DFT results

We ran r2SCAN meta-GGA on VBa3O5 (P4/mmm) and found that its maximum local magnetic moment is 0.75 μB, its μ_0M_s is 0.00 T and its energy of the lowest non-ferromagnetic order relative to the ferromagnetic state is -71 meV per magnetic atom.

When Gd3SiON3H2 (Cmc21) is calculated with r2SCAN meta-GGA (remark: the magnetic order is undecided), the maximum local magnetic moment is 6.87 μB, the μ_0M_s is 0.60 T and the energy of the lowest non-ferromagnetic order relative to the ferromagnetic state is -1 meV per magnetic atom.

When In2Ti3N (R3m) is calculated with r2SCAN meta-GGA (remark: the magnetic order is undecided), the maximum local magnetic moment is 0.59 μB, the μ_0M_s is 0.00 T, the magnitude of the spin polarisation of the Fermi-level density of states is 0.00 % and the energy of the lowest non-ferromagnetic order relative to the ferromagnetic state is -4 meV per magnetic atom.

When Cr2Mo3O12 (Pbcn) is calculated with r2SCAN meta-GGA, the maximum local magnetic moment is 2.34 μB, the μ_0M_s is 0.00 T and the energy of the lowest non-ferromagnetic order relative to the ferromagnetic state is -13 meV per magnetic atom.

When Ni4Co2Th2CsSi4As2 (I4/mmm) is calculated with r2SCAN meta-GGA (remark: the magnetic order is undecided), the maximum local magnetic moment is 0.93 μB, the μ_0M_s is 0.08 T, the magnitude of the spin polarisation of the Fermi-level density of states is 13 % and the energy of the lowest non-ferromagnetic order relative to the ferromagnetic state is 0.0 meV per magnetic atom.

As measured, Mn6MgGe6 (P6/mmm) has an ordered moment of 2.02 μB (for Mn, 1.4 K, neutron powder diffraction) and a saturation moment per atom of 0.9385 μB (polycrystal, in a saturating field, 5 K, magnetisation at 9 T). We ran r2SCAN meta-GGA on Mn6MgGe6 (Cmmm) (remark: the magnetic order is undecided) and found that its maximum local magnetic moment is 3.21 μB, its μ_0M_s is 0.00 T, its magnitude of the spin polarisation of the Fermi-level density of states is 0.00 % and its energy of the lowest non-ferromagnetic order relative to the ferromagnetic state is -1 meV per magnetic atom.

Experiment gives Cu2OCl2 (Fddd) an ordered moment of 0.64 μB (for Cu, powder neutron diffraction). When Cu2OCl2 (Fddd) is calculated with r2SCAN meta-GGA, the maximum local magnetic moment is 0.57 μB, the μ_0M_s is 0.00 T and the energy of the lowest non-ferromagnetic order relative to the ferromagnetic state is -20 meV per magnetic atom.

When Eu2La (R-3m) is calculated with r2SCAN+rVV10, the maximum local magnetic moment is 7.39 μB, the μ_0M_s is 0.00 T, the magnitude of the spin polarisation of the Fermi-level density of states is 0.00 % and the energy of the lowest non-ferromagnetic order relative to the ferromagnetic state is -41 meV per magnetic atom.

We ran r2SCAN meta-GGA on PaCo3 (P63/mmc) and found that its maximum local magnetic moment is 0.94 μB, its μ_0M_s is 0.36 T and its magnitude of the spin polarisation of the Fermi-level density of states is 61 %.

We ran r2SCAN+U+rVV10 on MnHPO3·H2O (Cc) and found that its maximum local magnetic moment is 4.23 μB, its μ_0M_s is 0.00 T and its energy of the lowest non-ferromagnetic order relative to the ferromagnetic state is -7 meV per magnetic atom.

We ran HSE06 hybrid DFT on YMn4Al7Te16 (P-4) and found that its maximum local magnetic moment is 4.51 μB, its μ_0M_s is 0.00 T and its energy of the lowest non-ferromagnetic order relative to the ferromagnetic state is -3 meV per magnetic atom.

When τ-boride Co21Hf2B6 is calculated with r2SCAN meta-GGA, the maximum local magnetic moment is 2.13 μB, the μ_0M_s is 1.10 T, the magnitude of the spin polarisation of the Fermi-level density of states is 61 % and the energy of the lowest non-ferromagnetic order relative to the ferromagnetic state is 20 meV per magnetic atom.

When Nb16NiBa7O48 (P1) is calculated with r2SCANh, the maximum local magnetic moment is 1.62 μB and the μ_0M_s is 0.02 T.

We ran r2SCAN meta-GGA on Sr2Ru3O8 (C2/m) and found that its maximum local magnetic moment is 1.06 μB, its μ_0M_s is 0.00 T and its energy of the lowest non-ferromagnetic order relative to the ferromagnetic state is -75 meV per magnetic atom.

We ran r2SCAN meta-GGA on Mn6RbGe2 (P4/mmm) (remark: the magnetic order is undecided) and found that its maximum local magnetic moment is 3.93 μB, its μ_0M_s is 0.00 T and its magnitude of the spin polarisation of the Fermi-level density of states is 0.00 %.

We ran r2SCAN meta-GGA on Gd7Ti5O20 (Pm) (remark: the magnetic order is undecided) and found that its maximum local magnetic moment is 6.87 μB, its μ_0M_s is 0.16 T and its energy of the lowest non-ferromagnetic order relative to the ferromagnetic state is -3 meV per magnetic atom.